DFT results

DFT-r2SCAN predicts that monoclinic Lu<sub>2</sub>O<sub>3</sub> (space group C2/m) has a volume of 12.8 Å³/atom. Experiment gives Lu2O3 (I213) a volume of 14.02 Å³/atom (diffraction).
r²SCAN+U gives CoVO<sub>4</sub> (space group I4<sub>1</sub>md) a volume of 9.2 Å³/atom.
DFT-r2SCAN predicts that GaAlB<sub>2</sub>O<sub>6</sub> (space group P2<sub>1</sub>/c) has a volume of 8.0 Å³/atom.
HSE06+D3 predicts that CsZnInAs2 (space group P21/c) has a volume of 26.6 Å³/atom.
DFT-r2SCAN predicts that LuScAl<sub>2</sub>O<sub>6</sub> (space group Ibca) has a volume of 10.8 Å³/atom.
DFT-r2SCAN gives Zr<sub>4</sub>C<sub>2</sub>SF<sub>2</sub> (space group R3m) a volume of 14.4 Å³/atom.
DFT-r2SCAN gives LaLu<sub>3</sub>Pd<sub>2</sub> (space group P4/mmm) a volume of 24.6 Å³/atom.
r²SCAN+rVV10 predicts that Na2SbAsSe4 (space group C2) has a volume of 25.7 Å³/atom.
DFT-r2SCAN gives Ag3Zn4Ga (space group P-6m2) a volume of 15.6 Å³/atom.
DFT-r2SCAN predicts that Ra<sub>3</sub>AlN<sub>3</sub> (space group P6<sub>3</sub>/m) has a volume of 26.2 Å³/atom.
r²SCAN+rVV10 gives BaAg<sub>3</sub> (space group Pmma) a volume of 25.4 Å³/atom.
r²SCAN+U predicts that BiCrO<sub>3</sub> (space group P-1) has a volume of 13.7 Å³/atom. Experimentally, BiCrO3 (C2/c) has a volume of 11.79 Å³/atom (130 K, diffraction).
r²SCAN+U gives FeAl<sub>2</sub>(PO<sub>4</sub>)<sub>3</sub> (space group R3c) a volume of 11.0 Å³/atom.
DFT-r2SCAN gives KBaInWO<sub>6</sub> (space group F-43m) a volume of 13.6 Å³/atom.
DFT-r2SCAN predicts that LuAl<sub>4</sub>C<sub>3</sub>N (space group P3m1) has a volume of 11.7 Å³/atom.
DFT-r2SCAN predicts that MgZnAsI (space group P3m1) has a volume of 24.9 Å³/atom.
r²SCAN+rVV10 predicts that K4CaI6 (space group R-3c) has a volume of 41.5 Å³/atom.
DFT-r2SCAN gives Y3Ta2NbO12 (space group C2/c) a volume of 12.3 Å³/atom.
rev-vdW-DF2 predicts that Sn<sub>4</sub>Ge<sub>4</sub>SeS<sub>7</sub> (space group P2<sub>1</sub>) has a volume of 23.1 Å³/atom.
DFT-r2SCAN gives BeGeB<sub>2</sub>N<sub>4</sub> (space group I-42m) a volume of 7.4 Å³/atom.
r²SCAN+U gives Ti<sub>3</sub>O<sub>4</sub>F<sub>4</sub> (space group C222) a volume of 12.3 Å³/atom.
DFT-r2SCAN predicts that MgSi<sub>2</sub>O<sub>5</sub> (space group P-1) has a volume of 13.7 Å³/atom.
DFT-r2SCAN gives PtNbO<sub>2</sub> (space group P-6m2) a volume of 12.0 Å³/atom.
DFT-r2SCAN predicts that Ti2NbHgB4 (space group P-6m2) has a volume of 11.4 Å³/atom.
DFT-r2SCAN gives Zn<sub>4</sub>Ga<sub>5</sub>Al<sub>3</sub>O<sub>16</sub> (space group R-3m) a volume of 10.0 Å³/atom.
DFT-r2SCAN predicts that half-Heusler TaIrGe has a volume of 17.9 Å³/atom.
r²SCAN+rVV10 predicts that TiNI (space group P4/nmm) has a volume of 23.2 Å³/atom. Experiment gives TiNI (Pmmn) a volume of 20.68 Å³/atom (diffraction).
DFT-r2SCAN predicts that LaN (space group R3m) has a volume of 18.8 Å³/atom. Experiment gives LaN (Fm-3m) a volume of 18.30 Å³/atom (diffraction).
PBE0 predicts that Ba<sub>2</sub>Te<sub>7</sub>O<sub>16</sub> (space group C2) has a volume of 17.7 Å³/atom.
DFT-r2SCAN predicts that B<sub>22</sub>P<sub>3</sub>SeS<sub>3</sub> (space group P-3m1) has a volume of 10.7 Å³/atom.
r²SCAN+rVV10 predicts that Pb3Bi2Te6 (space group P3112) has a volume of 35.3 Å³/atom.
DFT-r2SCAN gives Sc3Se4 (space group C2/m) a volume of 22.9 Å³/atom.